First-principles data

As measured, Mn3O4 (I41/amd) has a highest zone-centre phonon of 660 cm⁻¹ (tetragonal spinel, single crystal, 300 K, Raman scattering).
Task: estimate the r²SCAN+D4 result for manganese(II,III) oxide (Mn3O4) (space group I41/amd) (remark: without LO-TO splitting).
Answer: top optical phonon 631 cm-1

Experimentally, CsSmCdSe3 (Cmcm) has a band gap of 2.47 eV (single crystal, (010) face).
Q: What does HISS give for CsSmCdSe3 (space group Cmcm) (on the r2SCAN+rVV10 structure) (remark: 4f levels left out)?
A: The calculated least direct gap is 3.44 eV.